crystal & symmetry & system & method & remark & result & experimental value \\
\hline
tetragonal AuCuFe2Bi2 & P-4m2, #115 & - & MACE-MPA-0 (machine-learned potential) & doubtful: it relaxed to a cell whose proportions differ from the given one's by over 8% & G_Hill 21.34 GPa; VRH-averaged elastic modulus E 58.55 GPa; elastic tensor component C11 85.57 GPa; elastic tensor component C12 72.64 GPa; elastic tensor component C13 65.46 GPa; elastic tensor component C33 109.6 GPa & - \\
CrVO4-type FePO4 & - & (001) in-plane biaxial strain of +2% & PET-OMat-S (machine-learned potential) & - & cell volume per atom 12 A^3/atom & unstrained FePO4 (P3121): volume 13.62 Å³/atom (173 K, diffraction) \\
stishovite (SiO2) & - & pressure: 8 GPa & LDA & - & cell volume per atom 7 A^3/atom & SiO2 (P42/mnm) at ambient pressure: volume 7.77 Å³/atom (300 K, diffraction) \\
fluorite-type SnO2 & - & - & PBEsol & doubtful: it includes the strain energy of another functional's geometry & total energy with respect to the rutile-type structure 224.4 meV atom⁻¹ & - \\
trigonal Se & P3_121, #152 & pressure: 1.5 GPa & PBE+D3(BJ) & - & lowest zone-center optical phonon frequency (negative if imaginary) 136.2 cm-1 & - \\
WSTe & - & two-dimensional crystal & WC & doubtful & electron affinity χ 3.1 eV & - \\
tetragonal Sr2CeWS6 & P4/mmm, #123 & pressure: 8 GPa & LDA (VWN) & doubtful & density of states within about 0.2 eV of the Fermi energy 0.379 states/eV per atom; maximum local spin moment 0.000 μB & - \\
cubic VFe3N & Pm-3m, #221 & - & SevenNet-l3i5 (machine-learned potential) & - & enthalpy of formation -0.2 eV per atom & - \\